DFT results

We ran PET-OMat-S (machine-learned potential) on In₂Ga₄N₃As₃ (space group P3m1, No. 156) and found that its lowest optical phonon at the zone centre (negative if imaginary) is -25.03 cm⁻¹. We ran r²SCAN on a sheet of Nb2S3Se (on the lattice of Mo2S3Se) (remark: doubtful) and found that its work function is 5.95 eV. When Rb₄Au₇Sn₂ (space group R3̄m, No. 166) ((112̄0) in-plane biaxial strain of +1.5%) is calculated with WC, the volume is 30.3 Å³ per atom. When unstrained Rb4Au7Sn2 (R-3m) is measured, the volume is 29.88 Å³/atom (diffraction). When LaAuO₂ (space group R3̄m, No. 166) (external pressure of 10 GPa) is calculated with revPBE+D3(BJ), the calculated smallest direct gap is 2.651 eV. We ran PET-MAD-S 1.6 (machine-learned potential) on Na₂CoAlO₄ (space group C2/m, No. 12) and found that its bulk modulus is 140 GPa. When AlCl3 (space group C2/m) is calculated with PBE+D3(BJ), the volume is 22.4 Å³ per atom. Experimentally, AlCl3 (C2/m) has a volume of 22.09 Å³/atom (diffraction). We ran GGA-PBEsol on Rb₂MnF₆ (space group Fm3̄m, No. 225) ((111) in-plane biaxial strain of +1.6%, no out-of-plane cell relaxation) and found that its largest spin moment on one atom is 2.695 μB, its energy relative to the unstrained cell is 0.277 meV/atom and its mean in-plane stress, positive in tension is 0.648 GPa. When Y₂GaAl₃N₆ (space group Cm, No. 8) is calculated with MACE-MPA-0 (machine-learned potential) (remark: without LO-TO splitting), the highest zone-center phonon is 714 cm⁻¹. We ran rev-vdW-DF2 on CaSnZnO3 (space group P4mm) and found that its density is 4.827 g/cm³, its mean distance to the nearest neighbour is 2.133 Å, its lattice constant a is 3.941 Å, its lattice constant c is 12.06 Å and its mean distance from the Ca site to its 4 nearest neighbours is 2.266 Å. We ran GLLB-SC on Cs₂PtC₂ (space group P3̄m1, No. 164) ((101̄0) in-plane biaxial strain of -1.5%) and found that its calculated band gap is 2.42 eV. When Pd is calculated with rSCAN, the bulk modulus is 189 GPa. Measurements on Pd (Fm-3m) find a bulk modulus of 180.8 GPa (300 K). We ran PBE+D3(BJ) on CaBr2 (space group P-3m1) and found that its energy relative to the Pnnm structure is -12.26 meV/atom. When Sr₂RuNbO₆ (space group P4/mmm, No. 123) is calculated with GGA-PBEsol, the formation energy is -2.51 eV per atom. We ran GGA-PBEsol on ordered Cd₀.₅Hg₀.₅Te (space group P3m1, No. 156) and found that its lattice constant a is 4.596 Å, its lattice constant c is 7.533 Å, its density is 6.846 g/cm³ and its mean distance to the nearest neighbour is 2.816 Å. We ran r²SCAN on TiGe₃O₈ (space group C2/m, No. 12) and found that its hole mass (harmonic mean over directions) is 1.445 m_e. We ran GGA-PBE on CrSi2-type TaGe₂ ((0001) in-plane biaxial strain of +1.5%) and found that its density of states within about 0.2 eV of the Fermi level is 0.365 states/eV per atom. When SrCu2As2 (space group P-3m1) (+2.4% biaxial strain in the (0001) plane, other dimensions held) is calculated with GGA-PBEsol, the calculated band gap is 0.00 eV. Experiment gives unstrained SrCu2As2 (I4/mmm) a band gap of 0 eV (a metal, no gap). When MgCdSSe (space group Pmm2) is calculated with PET-OMat-S (machine-learned potential), the volume is 26.4 Å³ per atom. We ran GGA-PBE on Rb₂PtCl₄ (space group P4/mmm, No. 123) (remark: doubtful) and found that its hole mass (harmonic mean over directions) is 6.976 m_e. We ran GGA-PBE on Pd₂Ge (space group P6₃/mmc, No. 194) and found that its volume is 15.3 Å³ per atom. When SnGeSi₁₂ (space group R3m, No. 160) ((0001) in-plane biaxial strain of +1.5%, no out-of-plane cell relaxation) is calculated with GFN1-xTB (tight binding), the calculated band gap is 0.17 eV. We ran GGA-PBEsol on BaY2Zr (space group P-6m2) (-1% uniaxial strain along [1-100]) and found that its density of states within about 0.2 eV of the Fermi level is 1.352 states/eV per atom, its energy relative to the unstrained cell is 0.462 meV/atom and its uniaxial stress, positive in tension is -0.466 GPa. We ran GFN1-xTB (tight binding) on PbTe (space group Pm3̄m, No. 221) and found that its volume is 25.4 Å³ per atom. In the lab, PbTe (Fm-3m) shows a volume of 33.61 Å³/atom (298 K, diffraction). We ran GGA-PBE on Fe₅Si₃ (space group P6₃/mcm, No. 193) ((0001) in-plane biaxial strain of -2%) and found that its strain normal to the (0001) plane is 1.154 %.